compound  space group  case  theory  remark  result  experiment
Cs2Ag2ZrSe4  C2  -  revTPSS  doubtful: it includes the strain energy of another functional's geometry  energy relative to the C222 order with 100% unlike pairs 121.4 meV/atom  -
ScGeBiTe4  -  free-standing 2D crystal, biaxial strain ε∥ = +1%  DFT-PBEsol  doubtful  ionization potential 5.74 eV  -
LiBrF6  R-3m  -  DFT-HSE06  doubtful  mean electron mass 2.59 electron masses  -
orthorhombic AgAlO2  -  -  DFT-r2SCAN  -  volume 12.7 Å³ per atom  volume = 12.73 Å³/atom (diffraction)
C14H8Te2  P2_1/c  -  HSE06+D3(BJ)  -  lowest optical phonon at the zone centre (negative if imaginary) 25.03 cm⁻¹  -
Mg3Nb6O11  P-3m1  -  DFT-PBEsol  -  volume 11.7 Å³ per atom  volume = 11.80 Å³/atom (diffraction)
In4AlN3As2  Cm  +2% uniaxial strain along [010]  PET-OMat-S (machine-learned potential)  -  volume 19.2 Å³ per atom  -
Sc4NiPt3Cu4Sn4  P-43m  (001)-plane biaxial strain: +1%  PET-OMat-S (machine-learned potential)  -  energy relative to the unstrained cell 0.485 meV/atom; mean in-plane stress, positive in tension 0.448 GPa  -
La2Pt3Ag3  Amm2  -  WC  -  density of states within about 0.2 eV of the Fermi level 0.485 states/eV per atom  -
NbV3Mo2Si2  Pmm2  uniaxial strain ∥ [010]: +1.5%  rev-vdW-DF2  -  density of states within about 0.2 eV of the Fermi level 0.707 states/eV per atom  -
SrPd4O8  R-3m  -  MACE-MPA-0 (machine-learned potential)  -  lowest optical phonon at the zone centre (negative if imaginary) 75.86 cm⁻¹  -
Ba2Pd6GaAs  R-3m  -  DFT-HSE06  -  elastic constant C44 17.90 GPa; Poisson's ratio (Hill average) 0.375; longitudinal speed of sound in a polycrystal 3.728 km/s; transverse speed of sound in a polycrystal 1.669 km/s; elastic Debye temperature 199.7 K  -
FePt5  C2/m  -  DFT-PBEsol  -  net moment 0.75 μB per atom  -
Hf2Ir2Co2ZnIn  P-4m2  -  BLYP  doubtful: it includes the strain energy of another functional's geometry  energy of formation -0.44 eV per atom  -
rhombohedral Lu6MoO12  R-3  -  MS-B86bl  doubtful: it includes the strain energy of another functional's geometry  energy of formation -3.11 eV per atom  -
CuGaSTe  Cc  -  DSH  -  theoretical band gap 1.99 eV  -
NbMoRuIr5  Pmm2  -  PET-OMAD-S (machine-learned potential)  -  lowest optical phonon at the zone centre (negative if imaginary) 114.4 cm⁻¹  -
BiCrCl6  C2  on the lattice of BiCrBr6  LAK  -  theoretical band gap 2.43 eV  -
BaCuO6I  P-31m  -  SevenNet-l3i5 (machine-learned potential)  -  bulk modulus 61 GPa  -
FeGe2  I4/mcm  under +4.5% shear between [110] and [001]  DFT (LDA)  -  net moment 0.32 μB per atom  -
ordered Mg0.25Cd0.75S0.25Te0.75  P3m1  -  PBEsol+D3(BJ)  doubtful: it includes the strain energy of another functional's geometry  energy of formation -0.49 eV per atom  -
InGaNAs  Pmm2  -  DFT-r2SCAN  -  volume 18.8 Å³ per atom  -
NbMnAs  P-62m  -  SevenNet-0 (machine-learned potential)  not the ground state  energy of formation -0.42 eV per atom  -
In3Ga3P2As4  P3m1  (11-20)-plane biaxial strain: +2.4%  DFT-HSE06  -  theoretical band gap 0.43 eV  -
Al5PtCo2  I4/mmm  -  rev-vdW-DF2  -  density of states within about 0.2 eV of the Fermi level 0.520 states/eV per atom  -
BeHgCuTe3  Imm2  -  DFT-r2SCAN  -  density 6.687 g/cm³; mean distance to the nearest neighbour 2.551 Å; lattice constant a 4.126 Å; lattice constant b 4.176 Å; lattice constant c 18.91 Å  -
C10H4Cl5NO2S  P-1  uniaxial strain ∥ [001]: -2%  rev-vdW-DF2  -  energy relative to the unstrained cell 0.189 meV/atom; uniaxial stress, positive in tension -0.174 GPa  -
TiMnCoGa  F-43m  -1.6% biaxial strain in the (001) plane  MACE-MPA-0 (machine-learned potential)  -  energy relative to the unstrained cell 3.870 meV/atom; mean in-plane stress, positive in tension -2.966 GPa  -
Ba3V2O6  I4/mmm  -  PBEsol+DMFT  -  theoretical band gap 0.00 eV  -
In5Au2SnSb  Imm2  -  DFT-PBEsol  -  lattice constant a 5.050 Å; lattice constant b 13.79 Å; lattice constant c 6.691 Å; density 8.609 g/cm³; mean distance to the nearest neighbour 2.838 Å  -
ordered Mg0.5Hg0.25Zn0.25Se0.25Te0.75  P1  -  PET-OMat-S (machine-learned potential)  -  transverse speed of sound in a polycrystal 1.707 km/s; elastic Debye temperature 179.5 K  -
RbSO4F  P-1  -  DFT-HSE06  -  theoretical smallest direct gap 4.904 eV  -